Computed values

1. Cd3Zn2S4Se in R3m, -1.5% uniaxial strain along [11-20]: PBE0+SOC volume 24 Å³ per atom
2. V₃Si in Pm3̄m: PET-OMat-S (machine-learned potential) volume 13 Å³ per atom [lab value: V3Si (Pm-3n): volume = 13.03 Å³/atom (diffraction)]
3. ordered GaP₀.₂₅Sb₀.₇₅ in P3m1: GGA-PBEsol volume 26 Å³ per atom
4. BiSb₃O₈ in C2, +1% biaxial strain in the (001) plane: GGA-PBEsol volume 13 Å³ per atom
5. Sr2Mn2OTe2F2 in I4/mmm, -0.5% uniaxial strain along [110]: CHGNet 0.3.0 (machine-learned potential) volume 22 Å³ per atom
6. LuIn₃GaN₅ in R3m: SOGGA volume 15 Å³ per atom
7. Ti3InSi2 in P4/mmm: PET-OMAD-S (machine-learned potential) volume 15 Å³ per atom
8. Cs₂GeP₂ in Ibam, -2.4% biaxial strain in the (100) plane: PBEsol+D3 volume 31 Å³ per atom
9. Al₃BN₂P₂ in Pm: revM06 volume 13 Å³ per atom
10. ordered Hg₀.₇₅Cd₀.₂₅Te in P4̄3m: r²SCAN volume 35 Å³ per atom
11. ordered Ta₀.₅Nb₀.₅Co₂Al₃ in I4/mmm, -0.5% biaxial strain in the (100) plane: GGA-PBEsol volume 13 Å³ per atom
12. Mg2ScPd2 in C2/m: GGA-PBEsol volume 17 Å³ per atom